Computed values

According to DFT-PBEsol, Ti₈Fe₂ZnCd intermetallic (I4/mmm) (uniaxially strained by -0.75% along [001]) (remark: without LO-TO splitting) has a highest-frequency Γ mode without LO–TO splitting of 342 cm^-1. Experiment gives unstrained SnS2 (P-3m1) a highest zone-centre phonon of 339 cm⁻¹ (single crystal, room-temperature far-infrared reflectivity). According to rev-vdW-DF2, 2H-tin disulfide (P3̄m1) (shear strain of +1.5% between the [11̄00] and [0001] directions) (remark: without LO-TO splitting) has a highest-frequency Γ mode without LO–TO splitting of 328 cm^-1. At the PET-MAD-S 1.6 (machine-learned potential) level, the strontium hafnium nitride SrHfN₂ (R3̄m) (constrained to the CaHfN₂ lattice) (remark: without LO-TO splitting) shows a highest-frequency Γ mode without LO–TO splitting of 693 cm^-1. According to DFT (r2SCAN), B19 VPt (Pmma) (+1.6% uniaxial strain along [010], other dimensions held) (remark: without LO-TO splitting) has a highest-frequency Γ mode without LO–TO splitting of 250 cm^-1. At the DFT-PBEsol level, SiNbC₂ (I4₁/amd) (remark: without LO-TO splitting) shows a highest-frequency Γ mode without LO–TO splitting of 703 cm^-1. At the DFT-PBEsol level, ordered SrS₀.₂₅Se₀.₇₅ (P4/mmm) (remark: without LO-TO splitting) shows a highest-frequency Γ mode without LO–TO splitting of 221 cm^-1. According to PET-MAD-S 1.6 (machine-learned potential), Ga3InNAs3 (Amm2) (remark: without LO-TO splitting) has a highest-frequency Γ mode without LO–TO splitting of 466 cm^-1. According to HSE06+D3(BJ), Sc₂C (discandium carbide) (P3̄m1) (remark: without LO-TO splitting) has a highest-frequency Γ mode without LO–TO splitting of 503 cm^-1. At the DFT-PBEsol level, the scandium hafnium telluride Sc₂HfTe₄ (Cmmm) (ε_biax = -1% in the (001) plane) (remark: without LO-TO splitting) shows a highest-frequency Γ mode without LO–TO splitting of 256 cm^-1. At the DFT (r2SCAN) level, Ba₂InO₃Br (P4/nmm) (ε_biax = -2% in the (001) plane) (remark: without LO-TO splitting) shows a highest-frequency Γ mode without LO–TO splitting of 571 cm^-1. At the DFT (r2SCAN) level, ZnGe₂O₅ (C2/c) (remark: without LO-TO splitting) shows a highest-frequency Γ mode without LO–TO splitting of 892 cm^-1. At the MACE-MPA-0 (machine-learned potential) level, Nb₂VMn₃ intermetallic (P4/mmm) (+3% biaxial strain in (110), no Poisson relaxation) (remark: without LO-TO splitting) shows a highest-frequency Γ mode without LO–TO splitting of 238 cm^-1. According to DFT (r2SCAN), ordered Sn₀.₂₅Si₀.₇₅ (P6̄m2) (remark: without LO-TO splitting) has a highest-frequency Γ mode without LO–TO splitting of 467 cm^-1. At the GFN1-xTB (tight binding) level, W₂Mo₂S₇Se (P3m1) (remark: doubtful: it relaxed to a cell whose proportions differ from the given one's by over 8%; without LO-TO splitting) shows a highest-frequency Γ mode without LO–TO splitting of 444 cm^-1. According to DFT (r2SCAN), the thallium cadmium zinc fluoride Tl₂CdZnF₆ (P4/mmm) (external pressure of 6 GPa) (remark: without LO-TO splitting) has a highest-frequency Γ mode without LO–TO splitting of 571 cm^-1. At the PET-OMat-S (machine-learned potential) level, VC (vanadium carbide) (Cmcm) (remark: without LO-TO splitting) shows a highest-frequency Γ mode without LO–TO splitting of 582 cm^-1. At the DFT-PBEsol level, the cadmium lead telluride Cd₃PbTe₄ (Pmm2) (constrained to the Cd₃HgTe₄ lattice) (remark: without LO-TO splitting) shows a highest-frequency Γ mode without LO–TO splitting of 169 cm^-1. At the DFT-PBEsol level, AuInGa₂ intermetallic (P4/mmm) (constrained to the AuInSn₂ lattice) (remark: without LO-TO splitting) shows a highest-frequency Γ mode without LO–TO splitting of 113 cm^-1. At the DFT-PBEsol level, GaAlB₂N₄ (Amm2) (-2.25% biaxial strain in (001), no Poisson relaxation) (remark: without LO-TO splitting) shows a highest-frequency Γ mode without LO–TO splitting of 982 cm^-1. According to DFT-PBEsol, LaLu₃N₂Se₂F₂ (Cm) (ε_biax = -1% in the (010) plane) (remark: without LO-TO splitting) has a highest-frequency Γ mode without LO–TO splitting of 592 cm^-1. According to hybrid DFT (HSE06), Cu₂SiS₃ (Cmc2₁) (ε_biax = -1% in the (001) plane) (remark: without LO-TO splitting) has a highest-frequency Γ mode without LO–TO splitting of 581 cm^-1. According to SevenNet-0 (machine-learned potential), EuSi2 (P6/mmm) (remark: not the ground state; without LO-TO splitting) has a highest-frequency Γ mode without LO–TO splitting of 284 cm^-1. At the PET-OMat-S (machine-learned potential) level, the copper germanide Cu₇Ge (Fm3̄m) (remark: without LO-TO splitting) shows a highest-frequency Γ mode without LO–TO splitting of 235 cm^-1. Experimentally, PdSe2 (orthorhombic puckered pentagonal layered, Pbca) has a highest zone-centre phonon of 271.5 cm⁻¹ (300 K, Raman). According to vdW-DF2, 1T-PdSe2 (P-3m1) (remark: without LO-TO splitting) has a highest-frequency Γ mode without LO–TO splitting of 200 cm^-1. At the hybrid DFT (HSE06) level, KHBr₂ (R3̄m) (constrained to the KHCl₂ lattice) (remark: without LO-TO splitting) shows a highest-frequency Γ mode without LO–TO splitting of 957 cm^-1. At the r2SCAN+D3(BJ) level, PtCl₃I (C2/m) (ε_biax = -1.2% in the (001) plane) (remark: without LO-TO splitting) shows a highest-frequency Γ mode without LO–TO splitting of 330 cm^-1. According to r2SCAN+D3(BJ), Al₃VO₄Cl₄ (Fmm2) (constrained to the Sc₃VO₄Cl₄ lattice) (remark: without LO-TO splitting) has a highest-frequency Γ mode without LO–TO splitting of 607 cm^-1. At the SevenNet-l3i5 (machine-learned potential) level, the barium titanium manganese selenide Ba₂TiMnSe₆ (P3̄m1) (ε_biax = +2.25% in the (0001) plane) (remark: not the ground state; without LO-TO splitting) shows a highest-frequency Γ mode without LO–TO splitting of 263 cm^-1. At the DFT (r2SCAN) level, Ge₄Si₃C (Pm) (ε_biax = -3.6% in the (100) plane) (remark: without LO-TO splitting) shows a highest-frequency Γ mode without LO–TO splitting of 595 cm^-1. According to DFT (r2SCAN), ordered Mo₀.₂₅W₀.₇₅O₃ (Pm) (ε_biax = -0.8% in the (001) plane) (remark: without LO-TO splitting) has a highest-frequency Γ mode without LO–TO splitting of 1064 cm^-1. At the DFT-PBEsol level, PdNi₂AgSn₂ intermetallic (Cmmm) (+2.4% biaxial strain in (100), no Poisson relaxation) (remark: without LO-TO splitting) shows a highest-frequency Γ mode without LO–TO splitting of 216 cm^-1. At the hybrid DFT (HSE06) level, Ta2Si3C5 (P3m1) (remark: without LO-TO splitting) shows a highest-frequency Γ mode without LO–TO splitting of 834 cm^-1.